Rh3Pu (#221), (111) biaxial strain, ε = +3.6% | SG4 | calculated band gap 0.00 eV [experimental value: unstrained Rh3Pu (AuCu3 type, Pm-3m): band gap = 0 eV (metallic, no gap)]
MgPbSe2 (#8) | PET-OMat-S (machine-learned potential) | polycrystalline shear modulus in the Voigt-Reuss-Hill approximation 27.19 GPa | Hill-averaged Young's modulus 69.21 GPa | highest phonon frequency at q = 0 for the cell used in the calculation 220.7 cm-1 | energy relative to the C2/m ordering -10.79 meV per atom | Poisson's ratio νH in the Hill approximation 0.273 | polycrystalline P-wave velocity 3.700 km s⁻¹
In2CrSe2S2 (#74), magnetic ordering: ferromagnetic | HSE06 | density of states within about 0.4 eV of the Fermi energy 0.135 states/eV per atom | spin polarization around the Fermi energy 33.60 % | maximum local spin moment 3.515 μ_B
ordered Cd0.25Hg0.25Zn0.5Te (#6) | PBEsol | hole effective mass (harmonic mean over directions) 0.110 m_e | polycrystalline shear modulus in the Voigt-Reuss-Hill approximation 18.35 GPa | Hill-averaged Young's modulus 48.54 GPa | Poisson's ratio νH in the Hill approximation 0.323 | polycrystalline P-wave velocity 3.312 km s⁻¹
Sn2C9Si5 (#160) | BEEF-vdW (remark: doubtful: it includes the strain energy of another functional's geometry) | formation energy from the elements 0.82 eV atom⁻¹
AgI4 (C2/m) | LDA (remark: doubtful: the average over energy may be far from the value at the Fermi level itself, and can even change the other way) | density of states within about 0.2 eV of the Fermi energy 0.559 states/eV per atom
2H-WTe2 (P63/mmc), +1.5% uniaxial strain along [11-20] | r²SCAN+rVV10 | average transverse strain -0.290 %
Zr3CaSr2O9 (#6) | r2SCAN (remark: doubtful) | hole effective mass (harmonic mean over directions) 2.990 m_e
HgAt2 (#122) | LDA | hole effective mass (harmonic mean over directions) 0.244 m_e | polycrystalline shear modulus in the Voigt-Reuss-Hill approximation 6.47 GPa | Hill-averaged Young's modulus 16.91 GPa | stiffness matrix element C11 19.69 GPa | stiffness matrix element C12 12.41 GPa
FeAsSe (P21/c) | HSE06 | lattice parameter along the a axis 5.842 Å | lattice parameter b 5.840 Å | c-axis lattice parameter 5.884 Å | theoretical density 7.552 g/cm³ | average nearest-neighbor distance 2.321 Å | β (conventional cell) 113.2 deg [experimental value: a = 5.959, b = 5.875, c = 5.998 Å (synchrotron powder X-ray diffraction, on the paper's own axes), density = 7.24 g/cm³ (arsenopyrite type, 298 K, X-ray density)]
BeHg2PbTe4 (#160) | HSE06 | formation energy from the elements -0.23 eV atom⁻¹
W3Ge4 (#139) | PET-OMAD-S (machine-learned potential) | formation energy from the elements 0.00 eV atom⁻¹
Ga2CdSc2 (#127) | r2SCAN | density of states within about 0.2 eV of the Fermi energy 0.589 states/eV per atom
ZrPd3 (Pm-3m) | rev-vdW-DF2 | compression modulus 185 GPa
PdSi (#221) | rev-vdW-DF2 | cell volume per atom 14.2 Å³/atom [experimental value: PdSi (Pnma): volume = 14.65 Å³/atom (diffraction)]
Zr2N2Te (Immm), +2% biaxial strain in the (001) plane | PBEsol | cell volume per atom 19.7 Å³/atom